First-principles data

compound & space group & system & method & calculated energy gap [eV] & experiment \\
\hline
Mg₂Zr₂Mn & No. 139 & -2% uniaxial strain parallel to [110] & vdW-DF & 0.0 & - \\
CoPd & R-3m & at 3 GPa & r2SCAN meta-GGA & 0.0 & Pd0.5Co0.5 (alloy) at ambient pressure: band gap 0 eV (metallic, no gap) \\
PbSi₅Ge₆ & No. 156 & pressure: 1 GPa & HSE06 hybrid DFT & 0.0 & - \\
ScCu₄As₂ & No. 136 & - & HSE06 hybrid DFT & 0.0 & - \\
delafossite silver aluminum oxide & No. 166 & +1.5% [112̄0] uniaxial strain, lateral dimensions fixed & HSE06 hybrid DFT & 2.8 & unstrained AgAlO2 (3-layer polytype, R-3m): band gap 3.2 eV (powder, diffuse reflectance) \\
LaSc₃O₆ & No. 44 & (010) plane strained biaxially by -1% & DFT (PBEsol) & 3.6 & - \\
Hg7O3Cl2 & Pbcm & - & HSE06 hybrid DFT & 1.9 & - \\
Nb₂MnFeIr₂Al₂ & No. 115 & (001) plane strained biaxially by +1.5% & HSE06 hybrid DFT & 0.0 & - \\
C₆H₉N₃S₂ & No. 4 & - & HSE12s & 2.6 & - \\
Cd6S2SeTe3 & P3m1 & -2.4% biaxial strain in the (10-10) plane, other dimensions held & HSE06 hybrid DFT & 0.9 & - \\
Tl5Br4I & C2/m & +3% biaxial strain in the (001) plane, other dimensions held & DFT (PBEsol) & 2.0 & - \\
Ba2ScSe4 & I4/mmm & - & r2SCAN+rVV10 & 0.0 & - \\
Ga₂TaSbO₈ & No. 65 & - & HSE06 hybrid DFT & 3.5 & - \\
Ga2TeS & R3m & -1% uniaxial strain along [1-100] & evGW0@r2SCAN & 1.8 & - \\
Sc₄SeSTe₄ & No. 6 & - & r2SCAN+rVV10 & 0.9 & - \\
Y2Bi4O9 & C2/m & - & HSE06 hybrid DFT & 2.0 & - \\